Crystal  Symmetry  System  Theory  Remark  Result  experiment
orthorhombic La1 Mg2 N4 Nb1  Pmn21  -  r2SCAN  -  ρ 4.65 g/cm^3; energy relative to competing phases 10 meV per atom; cohesive energy per atom 5.42 eV per atom  -
LiFe2F6  P42nm  temperature: 300, grain: 50  Boltzmann equation in r2SCAN+U  -  mean relative phonon linewidth at 300 K (BTE, r2SCAN+U) 3.70 %; proportion of κ_lat due to intermode phonon tunnelling at 300 K (Boltzmann transport, r²SCAN+U) 16.42 %  -
orthorhombic Ag3 P1 Se4  P21212  -  HSE06  -  calculated direct gap E_g^dir 1.39 eV  -
Mg2MnF6  P-31m  -  r2SCAN+U  -  bulk modulus B_0 95 GPa  -
tetragonal ordered Hf0.5Ti0.5Nb2  P4/mmm  -  r2SCAN  -  magnetic moment 0.00 Bohr magnetons per atom  -
BaYZrN3  C2/c  -  G₀W₀@r2SCAN  -  calculated E_g,dir − E_g (G0W0, no excitonic effects) 0.05 eV  -
MgIn4N5  I-4  wavelength: 633, thickness: 10  r2SCAN+rVV10  -  colour coordinate a* -2; b* -14; chroma 14; solar absorptance α_s (flat surface) 74 %; visible light transmittance of a film 10 nm thick 89 %; width of the hyperbolic energy window 0.00 eV  -
VO2(M1)  P21/c  -  Meep, on r2SCAN+U with the gap of HSE06  -  wire-grid extinction ratio (ER) at λ = 248 nm 44.7 dB; transmittance of the wire-grid polariser at a wavelength of 248 nm 36 %  -
hexagonal Al1 Cu3 (20-21) surface  P63/mmc  -  r2SCAN  -  E_surf 1.62 J/m2  -
triclinic ordered PbAs0.25P0.75  P-1  -  r2SCAN+rVV10  -  ρ 7.07 g/cm^3; energy relative to competing phases -5 meV per atom; cohesive energy per atom 3.33 eV per atom  -
cubic Gd3 O1 Zn1 (111) surface  Pm-3m  -  r2SCAN  -  E_surf 0.97 J/m2  -
cubic As3 Mg1 Te1 Y3  I-43m  -  r2SCAN  -  modulus of rigidity (G) 46 GPa; elastic modulus 114 GPa  -
monoclinic Cs2 Ge1 Mg1 Te4  C2  -  r2SCAN  -  high-frequency dielectric constant ε_∞ (r2SCAN) 5.05  -
monoclinic Ca1 O3 V1  P21/c  -  r2SCAN+U  -  calculated bandgap energy 0.56 eV  -
orthorhombic Al1 In1 Mg1 S4  Imma  -  r2SCAN+rVV10  -  modulus of rigidity (G) 35 GPa; elastic modulus 91 GPa  -
tetragonal C4 O1 Sc1 Ti4  I4/m  -  r2SCAN  -  modulus of rigidity (G) 188 GPa; elastic modulus 445 GPa  -
CrNiAs2  P-3m1  -  r2SCAN  -  ρ 7.04 g/cm^3; energy relative to competing phases 57 meV per atom; cohesive energy per atom 3.76 eV per atom; DOS(E_F) 0.67 per eV per atom  -
monoclinic Cr2 Ni1 O7  P21  temperature: 300  HSE06  without scattering by spins  largest principal value of the lattice thermal conductivity tensor at 300 K (HSE06, phonon BTE) 1.71 W/m-K; average lattice thermal conductivity without isotope scattering at 300 K from the Boltzmann transport equation using HSE06 1.38 W/m-K; a-axis lattice thermal conductivity at 300 K (BTE, HSE06) 1.66 W/m-K; HSE06-BTE κ_l ∥ b at 300 K 1.13 W/m-K; component of the lattice thermal conductivity tensor along c at 300 K (DFT-HSE06, BTE) 1.42 W/m-K  -
orthorhombic As1 Cu1 Se1 Te1  Pnma  -  HSEsol  -  magnetic moment 0.00 Bohr magnetons per atom  -
tetragonal Au1 Ba1 Sb1 Sr1  P4/nmm  carriers: holes  a thermal average over PBEsol's bands (fitted to HSE06's, with spin-orbit coupling)  -  HSE06 hole conductivity mass m*_cond 0.367 m_e  -
monoclinic La2Ti2O7  -  -  PBEsol  -  ρ 5.87 g/cm^3; energy relative to competing phases -26 meV per atom  density 5.6 g/cm³
hexagonal S3 Sn2  P63/mmc  -  vdW-DF-cx  -  mean atomic volume 23.0 Å^3/atom  S3 Sn2 (Pnma): volume 23.28 Å³/atom (diffraction)
rhombohedral Ca1 Co2 Ru4 Sb7 Ta3 Ti1 V2  R3m  -  r2SCAN  -  mean atomic volume 19.7 Å^3/atom  -
monoclinic C2H4B7N7  Pm  -  r2SCAN, static, by perturbation theory  -  static powder d_eff 7.51 pm/V; static SHG d_max (parallel polarizations) 10.93 pm/V  -